{"formula": "Sb4S3SeTe2", "sg": "R3m", "xc": "PBEsol0", "calculated largest eigenvalue gap in the neighborhood of the Fermi level [eV]": 0.744, "calculated ε(lowest unoccupied) − ε(highest occupied) [eV]": 0.744}
{"formula": "Al3AuNi4", "sg": "P4/mmm", "case": "lead at the aluminum position (site 1 of 3), 1-in-12 replacement", "xc": "LDA", "DOS within ~0.4 eV of E_F [states/eV per atom]": 0.491}
{"formula": "Zr4NS", "sg": "I4_1md", "xc": "PBEsol", "DOS within ~0.4 eV of E_F [states/eV per atom]": 0.518}
{"formula": "Ir3Cr", "sg": "Pm-3m", "xc": "PBEsol+DMFT", "maximum long-time d-shell magnetic moment in the paramagnetic phase [Bohr magnetons]": 1.095, "highest instantaneous on-site magnetic moment of the d electrons [Bohr magnetons]": 2.310}
{"formula": "SrRhGe2Si", "sg": "I4mm", "case": "neutral Ge vacancy, 25-atom cell", "xc": "PBEsol", "DOS within ~0.4 eV of E_F [states/eV per atom]": 0.425}
{"formula": "V2Ti2C3N", "sg": "R-3m", "xc": "HLE17", "DOS within ~0.2 eV of E_F [states/eV per atom]": 0.537}
{"formula": "CdBeSe2", "sg": "I-42d", "case": "neutral beryllium vacancy, 32-atom simulation cell", "xc": "PBEsol", "remark": "doubtful", "net spin magnetisation per cell [Bohr magnetons]": 0.000}
{"formula": "Ba2GeSe4", "sg": "P2_1/m", "experiment": "a = 6.996, b = 7.094, c = 9.174 Å (diffraction structure determination, on the paper's own axes)", "xc": "r2SCAN", "unit cell dimension a [Å]": 7.101, "b lattice parameter [Å]": 7.139, "c-axis length [Å]": 9.202}
{"formula": "NiSc2La", "sg": "P4/mmm", "xc": "SevenNet-l3i5 (machine-learned potential)", "formation energy from the elements [eV per atom]": -0.17}
{"formula": "ZrRa2O4", "sg": "I4/mmm", "case": "neutral zirconium vacancy, 35-atom simulation cell", "xc": "r²SCAN+D3(BJ)", "net spin magnetisation per cell [Bohr magnetons]": 4, "highest spin magnetic moment among all atomic sites [Bohr magnetons]": 0.814}
{"formula": "Sn4Sr", "sg": "C2/c", "xc": "r2SCAN", "unit cell dimension a [Å]": 4.660, "b lattice parameter [Å]": 17.46, "c-axis length [Å]": 7.126}
{"formula": "Al5Ni2Zr", "sg": "I4/mmm", "case": "tungsten at the zirconium position, 1-in-5 replacement", "xc": "r2SCAN", "substitution energy E_sub [eV]": 2.10}
{"formula": "Cd2SSe", "sg": "P-4m2", "case": "tellurium at the selenium position, 1-in-8 replacement", "xc": "PET-OMat-S (machine-learned potential)", "substitution energy E_sub [eV]": 0.47}
{"formula": "Sn4CuCo2", "sg": "R-3m", "case": "(0001)-oriented surface, 8.7 Å thin film", "xc": "r2SCAN", "DOS within ~0.2 eV of E_F [states/eV per atom]": 0.546}
{"formula": "Rh5Pt2", "sg": "I4/mmm", "xc": "r2SCAN", "DOS within ~0.4 eV of E_F [states/eV per atom]": 1.396}
{"formula": "Cs2PdCuCl6", "sg": "I4/mmm", "xc": "PBEsol", "DOS within ~0.4 eV of E_F [states/eV per atom]": 0.220}